| Compound | Space group | System | Functional | Remark | Result | experimental value |
|---|---|---|---|---|---|---|
| monoclinic MnNbSi$_{2}$ | P2$_{1}$ | - | r2SCAN | doubtful: it includes the strain energy of another functional's geometry | heat of formation -0.28 eV atom⁻¹ | - |
| trigonal HfGe | P$\bar{3}$m1 | - | SCAN | - | electronic DOS in a window of about ±0.2 eV centered on the Fermi energy 0.570 states/eV per atom; mean magnitude of the group velocity on the Fermi surface 4.525 10⁵ m/s | - |
| B2 NiAl | Pm-3m | +2.4% uniaxial strain along [001] | PBE | - | wavenumber of the lowest-lying optical phonon at the Brillouin zone centre (negative if imaginary) 292.7 cm⁻¹ | - |
| cubic Al (aluminum) | I$\bar{4}$3d | - | r2SCAN | - | atomic volume 17.1 Å³/atom | Al (Fm-3m): volume 16.60 Å³/atom (diffraction) |
| monoclinic InSc$_{2}$BN$_{4}$ | Cm | - | PBEsol | - | calculated E$_{g}$^dir 0.971 eV | - |
| hexagonal gallium nitride | - | (0001)-plane biaxial strain: +2%, cell clamped out of plane | PBEsol | - | energy relative to the unstrained structure 12.52 meV per atom; ⟨σ$_{∥}$⟩ (tension positive) 8.626 GPa | - |
| trigonal ScGaN$_{2}$ | P3m1 | keeping the ScInN$_{2}$ lattice | SevenNet-0 (machine-learned potential) | - | Voigt–Reuss–Hill shear modulus 49.23 GPa; Hill-averaged Young's modulus 122.6 GPa; elastic modulus C$_{11}$ 148.1 GPa; elastic modulus C$_{12}$ 45.83 GPa; elastic modulus C$_{13}$ 50.64 GPa; elastic modulus C$_{33}$ 131.2 GPa | - |
| rhombohedral NbW | R$\bar{3}$m | - | rSCAN | - | electronic DOS in a window of about ±0.2 eV centered on the Fermi energy 1.030 states/eV per atom | - |
| defect chalcopyrite cadmium gallium telluride | I$\bar{4}$ | - | PBE+D3 | - | atomic volume 32.5 Å³/atom | volume 31.32 Å³/atom (diffraction) |
| orthorhombic Mn$_{2}$Sb$_{2}$Al$_{2}$O$_{9}$ | Pbam | - | PBE+U | - | maximum spin magnetic moment on a single atom 4.040 μ_B | - |
| cubic OsS$_{2}$ (osmium disulfide) | Pa$\bar{3}$ | keeping the FeS$_{2}$ lattice | r2SCAN | - | Poisson's ratio (Voigt–Reuss–Hill average) 0.283; polycrystalline longitudinal elastic wave velocity v$_{l}$ 7.622 km s⁻¹; polycrystalline shear wave velocity 4.194 km s⁻¹; elastic Debye temperature θ$_{D}$ 589.7 K | - |
| Ni4GeSi3 | Pm | +1.5% biaxial strain in the (001) plane | PET-OMat-S (machine-learned potential) | - | energy relative to the unstrained structure 3.780 meV per atom; ⟨σ$_{∥}$⟩ (tension positive) 3.196 GPa | - |
| stishovite (SiO2) | P42/mnm | +3.6% shear strain between [100] and [001] | HSE06@PBE | - | calculated band-gap energy 7.81 eV | unstrained SiO2 (P42/mnm): optical gap 8.75 eV (single crystal, 290 K, optical absorption threshold) |
| rhombohedral InSb$_{3}$Se$_{3}$Te$_{3}$ | R3m | - | PET-OMat-S+D3(BJ) (machine-learned potential) | - | Voigt–Reuss–Hill shear modulus 15.20 GPa; Hill-averaged Young's modulus 40.47 GPa | - |
| rhombohedral AlInN$_{2}$ | R$\bar{3}$m | - | PET-MAD-S 1.6 (machine-learned potential) | - | Voigt–Reuss–Hill shear modulus 133.3 GPa; Hill-averaged Young's modulus 333.9 GPa; elastic modulus C$_{11}$ 421.4 GPa; elastic modulus C$_{12}$ 154.3 GPa; elastic modulus C$_{13}$ 91.76 GPa; elastic modulus C$_{33}$ 505.8 GPa | - |
| LiCaIn2 | F-43m | - | PBEsol | - | wavenumber of the lowest-lying optical phonon at the Brillouin zone centre (negative if imaginary) 96.44 cm⁻¹ | - |
| hexagonal LiCu$_{2}$ | P6/mmm | - | PBEsol | - | density ρ 6.069 g/cm³; mean NN distance 2.417 angstrom; a 4.179 angstrom; c 2.425 angstrom; mean Li-site bond distance (CN = 12) 2.654 angstrom | - |
| Sb2TlP3 | P-6m2 | - | PBEsol | - | heat of formation 0.31 eV atom⁻¹ | - |
| orthorhombic In$_{4}$GaSb$_{3}$P$_{2}$ | Imm2 | - | SCAN | doubtful: it includes the strain energy of another functional's geometry | heat of formation -0.21 eV atom⁻¹ | - |
| orthorhombic HfZrO$_{4}$ (HZO) | Cmmm | sheared by +2.25% between the [100] and [010] axes | PBE | - | static k value 33.9 | Hf0.5Zr0.5O2 (ferroelectric orthorhombic, Pca21): static permittivity 40 (film, 10 nm, C-V measurement) |
| Ge2CO6 | C222 | on the lattice of Si2CO6 | HSE06@PBE | - | calculated band-gap energy 6.15 eV | - |
| monoclinic In$_{5}$GaPAs$_{5}$ | Cm | - | PBEsol | - | atomic volume 26.8 Å³/atom | - |
| tetragonal CsLaV$_{2}$O$_{7}$ | P4/mmm | - | PBE+U | - | net spin moment 0.00 Bohr magnetons per atom | - |
| In2SbAlN4 | I-4 | - | PW91 | - | heat of formation -0.15 eV atom⁻¹ | - |
| monoclinic NiPdIn$_{2}$ | C2/m | - | PET-OMat-S (machine-learned potential) | without LO-TO splitting | highest Γ-point phonon frequency 226 cm⁻¹ | - |
| bismuth-IV | Cmce | -1.6% isotropic strain within the (001) plane | PBEsol | - | longest Bi bond length in the first coordination shell 3.639 angstrom; ε$_{zz}$ (z normal to the (001) plane) 1.575 % | - |
| rhombohedral GeCrTe$_{3}$ | R$\bar{3}$ | - | PBE+D3(BJ) | - | atomic volume 26.5 Å³/atom | volume 27.36 Å³/atom (270 K, diffraction) |
| cubic CdCl$_{2}$ (cadmium chloride) | Fm$\bar{3}$m | - | PBE | doubtful: it includes the strain energy of another functional's geometry | energy relative to the R$\bar{3}$m phase 219.3 meV per atom | - |
| HfSe2 | - | sheet | r2SCAN | - | calculated band-gap energy 1.04 eV | - |
| γ′-Fe$_{4}$C | - | FM ordering | r2SCAN | - | net spin moment 2.11 Bohr magnetons per atom | - |
| orthorhombic Na$_{5}$LiS$_{6}$ | Amm2 | - | PBEsol | - | hole effective mass (harmonic mean over directions) 0.927 m_0 | - |
| MoCr2Si6 | C222 | +1% biaxial strain in the (001) plane, other dimensions held | PBE | doubtful: the gap is so narrow that the bands may be inverted | hole effective mass (harmonic mean over directions) 0.758 m_0 | - |